Crystal & Space group & Case & Theory & Remark & Result & observed \\
\hline
2H-NbS$_2$ & - & in the NbSe$_2$ lattice & PBE+D3(BJ) & - & ρ$_0$ × λ (∥ c) 49.78 10⁻¹⁶ Ω m² & - \\
Co$_2$SbAsS$_2$ & P2$_1$ & - & PBE & doubtful & m$_e$* 3.39 mₑ & - \\
CdSnO2 & P21/m & at 8 GPa & PBE0@PBE & - & computed band-gap energy 1.28 eV & - \\
HfN & P63/mmc & - & revPBE & doubtful & mean carrier speed at the Fermi energy 4.939 10⁵ m/s & - \\
ordered Hf$_{0.5}$Ti$_{0.5}$GeSi & F222 & +2.4% (001) biaxial strain & PBEsol & - & DOS within ~0.2 eV of E$_F$ 0.346 states/eV per atom; strain energy E$_s$ 14.13 meV per atom; ⟨σ$_∥$⟩ (tension positive) 5.721 GPa & - \\
AgLiTa$_2$S$_6$ & Cmmm & under 1.5 GPa & PBEsol & - & atomic volume 19.1 Å^3/atom & - \\
Mg$_6$S$_5$Te & P3m1 & - & PET-OMat-S (machine-learned potential) & - & min. optical phonon freq. at Γ (imag. as negative) 32.99 1/cm & - \\
ordered W$_{0.5}$Mo$_{0.5}$N & P$\bar{3}$m1 & -1% (0001) biaxial strain & PBE & - & strain perpendicular to the (0001) plane 0.633 % & - \\
ZrSSe & P6$_3$mc & under 1 GPa & r²SCAN+D3(BJ) & doubtful: the gap is so narrow that the bands may be crossed or inverted & computed band-gap energy 0.08 eV & ZrSSe (P-3m1): band gap = 1.46 eV (single crystal, n-type, approximate) \\
ordered Ge$_{0.5}$Si$_{0.5}$O$_2$ & Cmmm & uniaxially strained by +1.6% along [100] & rigid-ion Morse (force field) & - & atomic volume 8.9 Å^3/atom & - \\
CdS & P6$_3$mc & in the CdSe lattice & PBE & - & compression modulus 28 GPa & unstrained CdS (wurtzite, P63mc): bulk modulus = 62 GPa (298 K) \\
InGaAsSb & Pmm2 & +2.4% biaxial strain in the (100) plane & PBEsol & - & strain energy E$_s$ 10.87 meV per atom; ⟨σ$_∥$⟩ (tension positive) 2.360 GPa & - \\
LiRhCuBi & F-43m & on the lattice of LiRhPdBi & PW91 & - & DOS within ~0.2 eV of E$_F$ 0.620 states/eV per atom; mean carrier speed at the Fermi energy 4.896 10⁵ m/s & - \\
RbNiVF6 & Imma & - & PBE+U & - & heat of formation -2.94 eV per atom & - \\
In$_2$Ga$_2$SbBi$_3$ & Pm & -2.4% (001) biaxial strain & PBEsol & - & computed band-gap energy 0.00 eV & - \\
WPt$_2$Te$_6$ & C2/m & - & LDA & doubtful: it includes the strain energy of another functional's geometry & heat of formation -0.15 eV per atom & - \\
β-SrSi2 & I41/amd & +3% biaxial strain in the (110) plane & PBE & - & atomic volume 24.1 Å^3/atom & unstrained SrSi2 (I41/amd): volume = 22.63 Å³/atom (diffraction) \\
Ta$_3$Mo$_5$ & Pmmm & - & r2SCAN & - & heat of formation -0.12 eV per atom & - \\
BiVO$_2$Se$_2$ & P$\bar{6}$m2 & - & PBE+D3(BJ) & - & total magnetic moment per atom 0.06 Bohr magnetons per atom & - \\
Ba$_2$AlTaO$_6$ & Fm$\bar{3}$m & relaxed from C2/m & MACE-MPA-0 (machine-learned potential) & - & Voigt–Reuss–Hill shear modulus 93.41 GPa; E$_{VRH}$ 234.6 GPa; C$_{11}$ 240.8 GPa; C$_{12}$ 119.7 GPa; C$_{44}$ 125.0 GPa; total energy with respect to the Fm$\bar{3}$m structure 0.00 meV per atom & - \\
Cu$_2$CdTiTe$_4$ & I$\bar{4}$2m & uniaxially strained by -0.5% along [110] & PBE & - & strain energy E$_s$ 0.101 meV per atom; uniaxial normal stress (compression negative) -0.199 GPa & - \\
Ga$_6$AsSb$_5$ & Pm & in the In$_6$AsSb$_5$ lattice & PBEsol & - & mean distance to the closest neighbouring atom 2.749 Å; average Ga-site bond length (4 nearest neighbors) 2.794 Å & - \\
Fe$_2$CoNi & R3m & - & EAM (force field) & - & min. optical phonon freq. at Γ (imag. as negative) 78.43 1/cm & - \\
beta-Ge3N4 & P63/m & - & HSE06@PBE & - & computed band-gap energy 3.64 eV & - \\
ordered KCl$_{0.8}$Br$_{0.2}$ & R$\bar{3}$m & - & BLYP & doubtful: it includes the strain energy of another functional's geometry & heat of formation -2.01 eV per atom & - \\
ordered GaP$_{0.5}$Sb$_{0.5}$ & P$\bar{4}$m2 & -1.2% (001) biaxial strain & optB88-vdW & - & computed band-gap energy 0.00 eV & - \\
rhombohedral BaTiO$_3$ & - & - & vdW-DF-cx & - & directionally averaged hole effective mass (harmonic mean) 1.155 mₑ & - \\
AlB2-type YB$_2$ & - & +0.8% (0001) biaxial strain & PBEsol & - & DOS within ~0.2 eV of E$_F$ 0.324 states/eV per atom; mean carrier speed at the Fermi energy 6.033 10⁵ m/s; strain energy E$_s$ 1.837 meV per atom; ⟨σ$_∥$⟩ (tension positive) 3.102 GPa & - \\
MgZnF4 & Cmmm & -2.25% biaxial strain in the (001) plane, other dimensions held & revPBE & - & strain energy E$_s$ 8.133 meV per atom; ⟨σ$_∥$⟩ (tension positive) -4.687 GPa & - \\
A15 Nb$_3$Au & - & - & PBE & - & atomic volume 17.9 Å^3/atom & volume = 17.56 Å³/atom (diffraction) \\
Ta2V3CN4 & Cm & - & PBEsol & - & D$_{calc}$ 10.23 g/cm3; mean distance to the closest neighbouring atom 2.076 Å; cell length a 7.332 Å; lattice parameter b 2.842 Å; c 9.512 Å; conventional unit-cell parameter β 107.4 deg & - \\
GaSbTe$_3$ & Cc & - & PBE & - & D$_{calc}$ 5.295 g/cm3; mean distance to the closest neighbouring atom 2.706 Å; cell length a 11.97 Å; lattice parameter b 8.001 Å; c 7.842 Å; conventional unit-cell parameter β 106.4 deg & - \\